Task: estimate the HSE06 result for orthorhombic Ir2RhAg (Pmm2) (remark: doubtful: it includes the strain energy of another functional's geometry).
Answer: ΔHf 0.3 eV per atom

Experimentally, HgSe (F-43m) has a band gap of 0.0 eV (zero-gap material).
Q: What does M08-SO give for cinnabar-type mercury selenide?
A: The theoretical direct band gap is 3.131 eV.

Experimentally, Al4CO4 (phase not stated) has a formation enthalpy of -557.8 kcal/mol (298 K, critically assessed value).
Q: What does r2SCAN give for tetragonal aluminum tetraoxycarbide (I-4)?
A: The ΔHf is -2.5 eV per atom.

Q: What does HSE06 give for LaLu3Se4F4 (Imm2) (on the lattice of LaLu3S4F4)?
A: The theoretical direct band gap is 2.549 eV.

Q: What does HSE06 give for CdB2ZrS3O3 (P1)?
A: The theoretical Eg is 3.3 eV.

Task: estimate the PBEsol result for triclinic MgGaAlSeSTe2 (P1) (+0.5% biaxial strain parallel to (010)).
Answer: cell volume per atom 28 Å3/atom

Q: What does MACE-MPA-0 (machine-learned potential) give for YZrO2 (P4/mmm) (remark: without LO-TO splitting)?
A: The highest-frequency Γ mode without LO–TO splitting is 334 cm^-1.

In the lab, unstrained ZrN (Fm-3m) shows a volume of 11.99 Å³/atom (diffraction).
Q: What does HSE06 give for B1 zirconium nitride (uniaxial strain ∥ [001]: -1.2%)?
A: The cell volume per atom is 12 Å3/atom.

Task: estimate the HSE12s result for trigonal VTa4NbC6 (P3m1).
Answer: theoretical Eg 0.0 eV

Q: What does r2SCAN give for zinc-blende aluminum arsenide (F-43m) (+1.5% biaxial strain parallel to (110))?
A: The elastic strain energy is 5.129 meV/atom and the avg. in-plane stress (+ = tension) is 2.358 GPa.

Q: What does SCAN+rVV10 give for LiCdBiF6 (P3)?
A: The orientationally averaged effective hole mass (harmonic average) is 1.645 m0.

Task: estimate the LDA result for orthorhombic barium trisulfide (Aea2) (uniaxial strain ∥ [010]: +1.2%).
Answer: elastic strain energy 0.425 meV/atom and uniaxial stress (tension positive) 0.489 GPa

Task: estimate the TM result for Ta2N (P63/mmc).
Answer: average DOS within approximately ±0.2 eV of the Fermi level 0.503 states/eV per atom

Q: What does r2SCAN give for monoclinic Rb2NaLiZn2O4 (Cm) (remark: doubtful)?
A: The orientationally averaged effective hole mass (harmonic average) is 1.378 m0.

Q: What does r2SCAN+SOC give for orthorhombic BaPtTlSn2 (Imm2) (remark: doubtful: it includes the strain energy of another functional's geometry)?
A: The ΔHf is -0.6 eV per atom.

Q: What does r2SCAN give for tetragonal AgCu2SbTe4 (I-42m) (-1.5% biaxial strain parallel to (110))?
A: The cell parameter a is 6.216 Å, the c-axis lattice parameter is 12.04 Å, the volumetric mass density is 6.195 g/cc, the nearest-neighbor distance averaged over all atoms is 2.609 Å, the d_min(Te–first shell) is 2.548 Å and the distance from Te to its farthest first-shell neighbor is 2.812 Å.

Task: estimate the r2SCAN result for MgZn2O3 (I-4m2) (-1.5% biaxial strain in the (110) plane).
Answer: elastic strain energy 1.916 meV/atom and avg. in-plane stress (+ = tension) -1.707 GPa

Q: What does r2SCAN+D4 give for Ga3TeSe2 (Cm)?
A: The CBM effective mass is 0.31 m0.

Task: estimate the PET-OMAD-S (machine-learned potential) result for tetragonal Pt2ZnCu5 (I4/mmm).
Answer: cell volume per atom 12 Å3/atom

Q: What does HISS give for trigonal SbGa2Al3As6 (P3m1)?
A: The theoretical direct band gap is 0.830 eV.

Q: What does MACE-MPA-0 (machine-learned potential) give for Ti2CGe MAX phase (P63/mmc) (+0.5% biaxial strain parallel to (10-10))?
A: The cell volume per atom is 13 Å3/atom.

Task: estimate the HSE06 result for orthorhombic V2Ni (Fmmm).
Answer: theoretical Eg 0.0 eV

Q: What does LDA give for tetragonal CsRbHg2Bi2 (P4mm)?
A: The ΔHf is -0.5 eV per atom.

Task: estimate the MS0 result for trigonal CsRb2At3 (P-3m1) (-0.5% biaxial strain parallel to (0001)).
Answer: elastic strain energy 0.109 meV/atom and avg. in-plane stress (+ = tension) -0.053 GPa

Task: estimate the r2SCAN+D3(BJ) result for monoclinic SnGeSe4 (C2/m) (+0.75% biaxial strain parallel to (100)).
Answer: lowest q = 0 optical phonon frequency ν_opt (minus sign if imaginary) 69.57 cm^-1

Task: estimate the HSE06 result for rhombohedral CoPtNiSi3 (R3m).
Answer: cell volume per atom 13 Å3/atom

Task: estimate the HISS result for La3Hf2ScGa6 (Cmmm).
Answer: average DOS within approximately ±0.4 eV of the Fermi level 0.543 states/eV per atom

In the lab, Ti2N (I41/amd) shows a volume of 12.58 Å³/atom (diffraction).
Task: estimate the LDA result for trigonal dititanium nitride (P-3m1).
Answer: cell volume per atom 12 Å3/atom

Task: estimate the PBE0-1/3 result for MgCd2ZnS4 (Pm).
Answer: theoretical Eg 4.2 eV

Experiment gives unstrained Ti3Cu4 (I4/mmm) a volume of 13.86 Å³/atom (diffraction).
Task: estimate the HSE06 result for tetragonal Ti3Cu4 (I4/mmm) (uniaxial strain ∥ [001]: +0.5%).
Answer: cell volume per atom 14 Å3/atom

Q: What does PBEsol give for monoclinic Y2ScRh3Ni6 (C2/m)?
A: The bulk modulus B0 is 158 GPa.

Task: estimate the HISS result for monoclinic Sr2TiSnO6 (C2/m).
Answer: cell volume per atom 12 Å3/atom